Computed values

Compound & Space group & Case & Method & Remark & Average volume per atom [A^3/atom] & measured \\
\hline
Sr$_{3}$Zn & P4/mmm & ε$_{biax}$ = +3% in the (001) plane & vdW-DF2 & - & 44.1 & - \\
ordered In$_{0.2}$Ga$_{0.4}$Al$_{0.4}$P & C222 & - & GGA-PBEsol & doubtful: it relaxed to a cell whose proportions differ from the given one's by over 8% & 21.2 & - \\
WTa & Cmme & - & GGA-PBEsol & - & 16.6 & - \\
spinel-type Li$_{2}$MoO$_{4}$ & - & - & PET-OMAD-S (machine-learned potential) & - & 10.6 & Li2MoO4 (R-3): volume = 13.49 Å³/atom (150 K, diffraction) \\
BiNaS$_{2}$ & Fddd & - & PET-MAD-S 1.6+D3(BJ) (machine-learned potential) & - & 22.9 & - \\
B2PAs & I-42d & - & PBEsol+D3(BJ) & - & 12.3 & - \\
As$_{2}$Fe$_{3}$O$_{8}$ & P$\bar{1}$ & ε$_{biax}$ = +1% in the (001) plane & GGA-PBEsol & - & 12.4 & - \\
CdCsLaTe$_{3}$ & Cmcm & -0.75% [100] uniaxial strain & PET-OMat-S (machine-learned potential) & - & 41.8 & unstrained CdCsLaTe3 (Cmcm): volume = 39.28 Å³/atom (293 K, diffraction) \\